Computed values

Task: estimate the GFN1-xTB (tight binding) result for monoclinic ordered WSe1.25S0.75 [Cm] (-2.4% biaxial strain in the (100) plane).
Answer: mean atomic volume 17.4 Å³ per atom

Q: What does HSE06 give for trigonal ZnSiN2 [P3m1]?
A: The theoretical E_gap is 2.00 eV.

Task: estimate the LDA result for Al3P2As [I-4m2].
Answer: mean atomic volume 20.9 Å³ per atom

Task: estimate the PET-OMat-S (machine-learned potential) result for rock-salt TiN [Fm-3m] (+1.5% biaxial strain in the (001) plane).
Answer: wavenumber of the lowest-lying optical phonon at the Brillouin zone centre (negative if imaginary) 447.6 cm^-1

Task: estimate the RPBE result for trigonal ordered Hg0.5Mg0.5Se [P3m1] (P3m1 order with 38% unlike pairs) (remark: doubtful: it includes the strain energy of another functional's geometry).
Answer: formation energy from the elements -0.60 eV per atom

In experiments on Mn3PtN (Pm-3m) at ambient pressure, the volume is 12.53 Å³/atom (diffraction).
Q: What does SevenNet-0 (machine-learned potential) give for rhombohedral Mn3PtN [R-3m] (at 16 GPa)?
A: The mean atomic volume is 10.1 Å³ per atom.

Q: What does PBE give for HfPtSe4 [P-3m1] (remark: doubtful: it includes the strain energy of another functional's geometry)?
A: The formation energy from the elements is -0.85 eV per atom.

Task: estimate the PBE result for cubic Mg7Ta [Fm-3m] (+1% uniaxial strain along [001]).
Answer: energy relative to the unstrained structure 0.231 meV atom⁻¹ and stress along the uniaxial loading direction (positive for tension) 0.374 GPa

Task: estimate the LDA+SOC result for rhombohedral ordered AlTe0.5Se0.5 [R3m].
Answer: me* 0.34 mₑ

Q: What does PBE give for Sr4ScNbO8 [C2/m]?
A: The theoretical E_gap is 2.40 eV.

Q: What does LDA give for orthorhombic PtNi6CuAl8 [Pmmm] (-0.5% uniaxial strain along [001])?
A: The theoretical E_gap is 0.00 eV.

Q: What does PBE give for trigonal NiSnN2 [P3m1]?
A: The theoretical E_gap is 0.00 eV.

Task: estimate the rev-vdW-DF2 result for trigonal Bi2AuAlSe5 [P3m1].
Answer: volumetric mass density 7.754 g/cm³, average nearest-neighbour interatomic distance 2.767 angstrom, lattice parameter a 4.033 angstrom, c lattice constant 15.77 angstrom and mean distance between the bismuth site and the 6 closest atoms 2.975 angstrom

Task: estimate the HSE06@PBE result for a freestanding sheet of In6TeS2Se3 (+2.4% biaxial strain in its plane) (remark: doubtful).
Answer: IP 6.22 eV

Q: What does PBEsol give for hexagonal ZrRuSi [P-62m] (+2.25% shear strain between [1-100] and [11-20])?
A: The density of states within about 0.2 eV of the Fermi energy is 0.444 states/eV per atom, the energy relative to the unstrained structure is 2.890 meV atom⁻¹ and the shear stress τ is 2.603 GPa.

Task: estimate the optB88-vdW result for monoclinic ordered In0.5Ga0.5Se0.5Te0.5 [Cm].
Answer: density of states within about 0.4 eV of the Fermi energy 0.408 states/eV per atom

Task: estimate the PBEsol result for orthorhombic BaHfTi2O7 [Imma] (at 12 GPa).
Answer: orientationally averaged effective hole mass (harmonic average) 0.707 mₑ

Q: What does r2SCAN+rVV10 give for a sheet of InCr2FeO4Cl4 (remark: not the ground state; doubtful)?
A: The conduction band minimum below the vacuum level is 5.79 eV.

Task: estimate the PBEsol result for VNbO4 [P-421m] (-2.4% biaxial strain in the (110) plane, other dimensions held).
Answer: net magnetic moment μ 0.33 Bohr magnetons per atom

Task: estimate the LDA result for AgAu2 [Immm].
Answer: mean atomic volume 16.6 Å³ per atom

In experiments on unstrained BP (F-43m), the electronic permittivity is 7.8 (300 K).
Task: estimate the PBEsol+D3(BJ) result for wurtzite BP [P63mc] (-1% biaxial strain in the (0001) plane).
Answer: mean electronic dielectric constant ε∞ 9.310

Q: What does PBE give for Ge2BiSb3Te8 [C222]?
A: The mean atomic volume is 33.4 Å³ per atom.

Task: estimate the LAK result for monoclinic Mn2AlSb [P2_1] (on the lattice of Mn2AlAs).
Answer: net magnetic moment μ 1.18 Bohr magnetons per atom

Task: estimate the PBE result for hexagonal Hf3Si3N8 [P-6].
Answer: Debye temperature (elastic) 369.9 K